crystal & space group & case & observed & method & remark & result \\
\hline
monoclinic ZrSSe & P2/m & 2D sheet, 4-layer & - & vdW-DF & - & calculated smallest direct gap 0.681 eV \\
orthorhombic ordered Cd₀.₂Hg₀.₈Te(010) surface & Imm2 & 11.5 Å thick film & bulk Cd0.2Hg0.8Te (alloy, F-43m): band gap = 0.15 eV (295 K, standard empirical value) & DFT-r2SCAN & - & calculated smallest direct gap 0.925 eV \\
Mg2HgZnS4 & I-42m & (100) surface, 14.2 Å film & - & OFR2 & - & calculated smallest direct gap 2.021 eV \\
orthorhombic CaLiAs & Pnma & - & - & DFT-HSE06 & - & calculated smallest direct gap 1.836 eV \\
hexagonal BiCuSr(112̄0) surface & P6₃/mmc & 9.2 Å thick film & - & HSE12 & - & calculated smallest direct gap 1.129 eV \\
monoclinic BeP₂(001) surface & P2₁/c & 6.9 Å thick film & - & DFT-HSE06 & - & calculated smallest direct gap 2.107 eV \\
tetragonal PbLi₂GeSe₄ & I4̄2m & - & - & DFT-HSE06 & - & calculated smallest direct gap 2.497 eV \\
tetragonal SnGe₄Si & I4̄m2 & - & - & DFT-HSE06 & - & calculated smallest direct gap 0.647 eV \\
PbMg₂S₃ & - & (112̄0) surface slab, ≈8-Å-thick layer, indices in the ordered crystal's lattice basis & - & HSE03 & - & calculated smallest direct gap 2.099 eV \\
SnZrS3 & Pnma & (010) surface, 3.7 Å film & bulk SnZrS3 (Pnma): band gap = 1.16 eV (powder, optical measurement) & DFT-r2SCAN & - & calculated smallest direct gap 2.328 eV \\
monoclinic ZnHg₂Te₃(010) surface & Cc & 20.3 Å thick film & - & DFT-r2SCAN & - & calculated smallest direct gap 0.688 eV \\
monoclinic Cd₅SSeTe₃(010) surface & Cm & 8.9 Å thick film & - & HISS & - & calculated smallest direct gap 2.584 eV \\
orthorhombic GaCsH₄(100) surface & Pnma & 14.8 Å thick film & - & vdW-DF-cx & doubtful: the cells may differ in a second way, such as a distortion that only some of them made, so their differences needn't come from the stated change & calculated smallest direct gap 4.997 eV \\
orthorhombic SnGe₂(110) surface & Imma & 9.9 Å thick hydrogen-passivated film & - & r²SCAN+rVV10 & - & calculated smallest direct gap 1.331 eV \\
monoclinic AgBO₂(100) surface & C2/c & 8.7 Å thick film & - & DFT-HSE06 & - & calculated smallest direct gap 2.699 eV \\
rhombohedral Cd₃Mg₂S₄Se(112̄0) surface & R3m & 4.1 Å thick film & - & DFT-HSE06 & - & calculated smallest direct gap 3.254 eV \\
triclinic ScSe₂ & P1̄ & 2D sheet, layer number N = 1 & - & HISS+SOC & - & calculated smallest direct gap 3.324 eV; hole mass (harmonic mean over directions) 1.199 m_e \\
NaAgN2O4 & Fdd2 & (100) surface, 9.6 Å film & - & DFT-PBEsol & - & calculated smallest direct gap 2.105 eV \\
HfLa₂MgO₆ & - & (112̄0) surface slab, around 11 Å in thickness & - & HSEsol+SOC & - & calculated smallest direct gap 5.246 eV \\
monoclinic GaInSe₃ & C2/m & 2D sheet, layer number N = 1 & - & HSE03 & - & calculated smallest direct gap 2.072 eV \\
Zr3S5Te & P31m & - & - & HISS & - & calculated smallest direct gap 2.127 eV \\
Mg2STe & I-42d & (110) surface, 8.6 Å film & - & DFT-HSE06 & - & calculated smallest direct gap 3.523 eV \\
hexagonal SrLiP(112̄0) surface & P6̄m2 & 10.6 Å thick film & - & HISS & - & calculated smallest direct gap 1.149 eV \\
trigonal MgSr₂S₃(101̄0) surface & P3̄m1 & 7.0 Å thick film & - & HISS & - & calculated smallest direct gap 3.587 eV \\
monoclinic V₂CaO₆(001) surface & C2/c & 11.1 Å thick film & - & HSE12 & - & calculated smallest direct gap 4.771 eV \\
YAgS2 & P3m1 & (11-20) surface, 4.0 Å film & - & DFT-HSE06 & - & calculated smallest direct gap 3.466 eV \\
AgAlS2 & Pna21 & (100) surface, 16.4 Å film & bulk AgAlS2 (chalcopyrite, I-42d): band gap = 3.13 eV & DFT-r2SCAN & - & calculated smallest direct gap 2.232 eV \\
hexagonal Ba₂Li₂PSb(112̄0) surface & P6̄m2 & 7.0 Å thick film & - & DFT-HSE06 & - & calculated smallest direct gap 1.012 eV \\
tetragonal Zn₃Se₂Te & I4̄m2 & - & - & DFT (LDA) & - & calculated smallest direct gap 0.769 eV \\
orthorhombic CuSbTe(100) surface & Pnma & 12.8 Å thick film & - & DFT-HSE06 & - & calculated smallest direct gap 0.764 eV \\
CsLiCl2 & P4/nmm & (100) surface, 12.1 Å film & - & DFT-PBEsol & - & calculated smallest direct gap 4.948 eV \\
monoclinic N₂S₃Cl₂ & P2₁ & 2D sheet, layer number N = 1 & - & HSE06+D3 & - & calculated smallest direct gap 2.867 eV; hole mass (harmonic mean over directions) 1.486 m_e \\